Calculated properties

kagome Fe₃Sn₂ | DFT (r2SCAN) | formation energy: 0.07 eV per atom
BaMg3TiN4 in Cm | r²SCANh | calculated least direct gap: 3.59 eV | calculated band gap with spin-orbit coupling: 3.33 eV | density: 4.19 g/cm³ | energy above competing phases: -10 meV/atom
Cs3Nd(PO4)2 in P21/m, (10-1) surface | DFT (r2SCAN) (remark: perhaps lowered by a distortion) | surface energy: 0.28 J/m²
Ti3Sn2O10 in Cmm2 | r²SCAN+rVV10 | magnetic moment: 0.00 μB per atom
Cu2HgSiS4 in Pmn21, (010) surface | DFT (r2SCAN) | ionization energy: 5.29 eV
cubic Al1 Tc1 Ti2 in Fm3̄m, No. 225 | anisotropic Eliashberg theory in r²SCAN | superconducting temperature by anisotropic Eliashberg theory in r2SCAN, with any correction for spin-orbit coupling: 0.0 K
tetragonal Eu1 Mo1 O4 in I4₁/a, No. 88 | r²SCAN+U | largest atomic moment: 6.50 μB | magnetisation: 0.99 T | size of the spin polarisation at Fermi level: 100 % | lead of parallel spins over the best other order: 29 meV per magnetic atom
orthorhombic Bi2 O2 Sr5 in Ima2, No. 46, (100) facet | DFT (r2SCAN) | surface energy: 0.53 J/m²
orthorhombic As1 Cu3 S4 in Pmn2₁, No. 31 | r²SCAN+rVV10 | formation energy: -0.29 eV per atom; vs measured: formation enthalpy = -172.2 kJ/mol (powder, 298 K, EMF)
monoclinic Ca4 Ge1 N4 in C2/c, No. 15 | DFT (r2SCAN) | magnetic moment: 0.00 μB per atom
monoclinic Cd2 P1 Sb3 Sn2 in C2, No. 5 | r²SCAN+rVV10 | calculated band gap: 0.06 eV
half-Heusler ZrNiSn | a calculation of effective masses (r²SCAN on HSE06's structure, without spin-orbit coupling) | mean hole mass: 0.89 mₑ | hole mass in the lightest direction: 0.89 mₑ | hole mass in the heaviest direction: 0.89 mₑ | density-of-states mass of the holes: 3.14 mₑ | holes' distance to the next band at their edge: 0.00 eV | holes' least distance to the next band, among the states near their edge: 0.00 eV
full-Heusler Fe₂VSi | DFT (r2SCAN) | shear modulus: 132 GPa | Young's modulus: 326 GPa
orthorhombic N1 Ti2 Zn1 in Cmcm, No. 63 | r²SCAN+rVV10 | volume: 12.5 Å³ per atom
CaTi3Bi4 in Fmmm | DFT (r2SCAN) | formation energy: -0.47 eV per atom
NaNd3Te4 in P63/mmc | r²SCAN+rVV10 | volume: 32.6 Å³ per atom
hexagonal Ir3 Ni2 Sr1 in P6/mmm, No. 191 | DFT (r2SCAN) | width of the hyperbolic range of photon energy: 0.00 eV | chroma C*: 4 | lightness L*: 85 | redness a*: 0.00 | yellowness b*: -3 | least plasma energy over polarisations: 4.19 eV
tetragonal As1 Cu1 Ga2 S2 in I4̄m2, No. 119 | r²SCAN+rVV10 | shear modulus: 41 GPa | Young's modulus: 105 GPa
HoRhO₃ perovskite | DFT (r2SCAN) | density: 9.30 g/cm³ | energy above competing phases: -48 meV/atom
monoclinic Cd₃TeO₆ | hybrid DFT (HSE06) | calculated least direct gap: 2.38 eV
trigonal Ge1 Te2 in P3̄m1, No. 164 | r²SCAN+rVV10 | volume: 27.2 Å³ per atom
CrUO4 in Pbcn, (101) surface | DFT (r2SCAN) | surface energy: 1.31 J/m²
orthorhombic Lu7 Ni2 Te2 in Imm2, No. 44 | Meep, on r²SCAN+rVV10 | wire-grid extinction ratio at 248 nm: 30.5 dB | wire-grid transmittance at 248 nm: 44 %
orthorhombic K1 O4 Sr1 V1 in P2₁2₁2₁, No. 19 | r²SCAN+rVV10 | lattice thermal conductivity along a at 300 K by the Boltzmann equation in r2SCAN: 1.92 W/(m K) | lattice thermal conductivity along b at 300 K by the Boltzmann equation in r2SCAN: 1.60 W/(m K) | lattice thermal conductivity along c at 300 K by the Boltzmann equation in r2SCAN: 1.61 W/(m K) | free path beyond which half of the heat is carried at 300 K by the Boltzmann equation in r2SCAN: 10.6 nm | mean lattice thermal conductivity with one isotope of each element at 300 K by the Boltzmann equation in r2SCAN: 1.72 W/(m K) | share of the heat-carrying phonons' scattering that is by four-phonon collisions at 300 K by the Boltzmann equation in r2SCAN: 16.2 %
monoclinic Ce5 Nb2 O12 in C2/m, No. 12 | DFT (r2SCAN) (remark: without scattering by electrons or spins) | lattice thermal conductivity along a at 300 K by the Boltzmann equation in r2SCAN: 5.69 W/(m K) | lattice thermal conductivity along b at 300 K by the Boltzmann equation in r2SCAN: 6.45 W/(m K) | lattice thermal conductivity along c at 300 K by the Boltzmann equation in r2SCAN: 4.96 W/(m K) | mean lattice thermal conductivity with one isotope of each element at 300 K by the Boltzmann equation in r2SCAN: 5.74 W/(m K) | lattice thermal conductivity in its best direction at 300 K by the Boltzmann equation in r2SCAN: 6.45 W/(m K)
hexagonal Ca1 Zn2 in P6₃/mmc, No. 194 | DFT (r2SCAN) | ratio of the second-greatest to the greatest of the three principal plasma energies: 1 | share of sunlight that a flat surface absorbs: 30 % | transmittance of daylight through a film 10 nm thick: 23.7 % | plasmonic quality −ε1/ε2 at 555 nm: 0.62 | reflectance at 555 nm: 67 % | contrast of the reflectance between polarisations at 555 nm: 2 points
LiCo2S4 in Fd-3m | DFT (r2SCAN) | volume: 15.6 Å³ per atom
orthorhombic Ga2 Se4 Sr1 in Cccm, No. 66 | r²SCAN+rVV10 | magnetic moment: 0.00 μB per atom
tetragonal Al2 Mo1 O6 in P4₂/mnm, No. 136 | DFT (r2SCAN) | reflectance at 58.4 nm by TDDFT: 20.57 % | reflectance at 30.4 nm by TDDFT: 0.70 % | depth of absorption at 58.4 nm by TDDFT: 5.3 nm | depth of absorption at 30.4 nm by TDDFT: 16.5 nm
rhombohedral I8 Mn3 Na1 in R3̄m, No. 166 | r²SCAN+rVV10 | volume: 33.8 Å³ per atom
monoclinic ordered LaI₁.₅Cl₁.₅ in Cm, No. 8, temperature: 300 | r²SCAN+rVV10 | lattice thermal conductivity in its best direction at 300 K by the Boltzmann equation in r2SCAN: 1.25 W/(m K) | mean lattice thermal conductivity with one isotope of each element at 300 K by the Boltzmann equation in r2SCAN: 0.76 W/(m K) | share of the heat-carrying phonons' scattering that is by four-phonon collisions at 300 K by the Boltzmann equation in r2SCAN: 16.0 % | free path beyond which half of the heat is carried at 300 K by the Boltzmann equation in r2SCAN: 10.4 nm | lattice thermal conductivity along a at 300 K by the Boltzmann equation in r2SCAN: 0.43 W/(m K) | lattice thermal conductivity along b at 300 K by the Boltzmann equation in r2SCAN: 1.25 W/(m K)
chalcopyrite LiGaTe2 in I-42d | AMSET without the carriers' screening of phonons (r²SCAN's bands fitted to HSE06's, with spin-orbit coupling) | mobility of electrons at 600 K by AMSET: 12 cm²/(V s) | peak power factor with electrons at 600 K by AMSET: 14.1 μW/(cm K²) | Seebeck coefficient with 10¹⁹ electrons per cm³ at 600 K by AMSET: -471 μV/K | peak figure of merit with electrons at 600 K for an assumed lattice: 0.61 | mobility of electrons at 600 K by AMSET along the second-best axis: 14 cm²/(V s) | rate at which polar phonons scatter electrons in the pure crystal at 600 K: 138.0 per ps